tetragonal Mn<sub>3</sub>IrN (P-4m2), -0.8% uniaxial strain along [100] by GGA-PBE → V/N 11.5 Å^3/atom [experiment: unstrained Mn3IrN (Pm-3m): volume 11.98 Å³/atom (diffraction)]
tetragonal In<sub>2</sub>PAs (P-4m2) by GGA-PBE → lattice constant a 4.296 Å, c 6.071 Å, volumetric mass density 4.972 g/cm³, mean nearest-neighbour (NN) spacing 2.616 Å, minimum first-shell coordination distance d<sub>min</sub> of P 2.601 Å, longest P–neighbour distance in the first coordination sphere 2.601 Å
orthorhombic Co<sub>3</sub>Ni<sub>2</sub>Si<sub>10</sub> (Immm), +3.6% shear strain between [001] and [100] by GGA-PBE → E<sub>strain</sub> 2.256 meV per atom, stress in shear 1.643 GPa
rhombohedral BaTiO3 (R3m), -1% uniaxial strain along [0001] by rigid-ion Morse (force field) (remark: doubtful) → E<sub>strain</sub> 1.247 meV per atom, uniaxial stress σ (positive in tension) -3.130 GPa
4H-ZnSe (P63mc) by RPBE → V/N 24.5 Å^3/atom [experiment: ZnSe (F-43m): volume 22.76 Å³/atom (diffraction)]
rhombohedral YGaN<sub>2</sub> (R-3m) by AM05 (remark: doubtful: the cell is unstable against strain in DFT) → single-crystal elastic constant C44 65.20 GPa, Poisson's ratio (Voigt–Reuss–Hill average) 0.353, v<sub>L</sub> (polycrystal) 6.316 km/s, v<sub>t</sub> (polycrystal) 3.010 km/s, θ<sub>D</sub> from the mean sound velocity 441.4 K
rhombohedral Mg<sub>3</sub>Zn<sub>2</sub>O<sub>5</sub> (R-3m), +1.5% uniaxial strain along [0001] by GGA-PBEsol → E<sub>strain</sub> 1.912 meV per atom, uniaxial stress σ (positive in tension) 4.274 GPa
tetragonal SnSi<sub>2</sub>Ge<sub>3</sub> (I-4m2), -1.5% biaxial strain in the (001) plane by PBE0 (remark: doubtful: the step to a band edge, which was taken from another method's bands, may not hold here) → computed direct gap E<sub>g</sub>,dir 1.529 eV
monoclinic Cu<sub>3</sub>In<sub>2</sub>AlO<sub>6</sub> (C2/m) by GGA-PBE → computed bandgap 0.62 eV
berlinite AlPO<sub>4</sub> (P3<sub>1</sub>21), +1% biaxial strain in the (0001) plane by DFT-LDA → m<sub>e</sub>* 0.52 m₀
monoclinic InBAl<sub>2</sub>As<sub>4</sub> (Pm) by r2SCANh → computed bandgap 1.33 eV
cubic Ba<sub>3</sub>NSb (Pm-3m), on the lattice of Sr3NSb by MACE-MPA-0 (machine-learned potential) (remark: without LO-TO splitting) → highest Γ-point phonon frequency 163 1/cm